According to HSE06@PBE, a 2D slab of ZrSSe (C2/m) (thickness of 2 layers) has a CBM depth below vacuum of 4.85 eV.
According to HSE06@PBE, the (10-10) surface of wurtzite InP (P63mc) (7.1 Å film) has a CBM depth below vacuum of 3.62 eV. In the lab, InP (zincblende, F-43m) shows an electron affinity of 4.38 eV.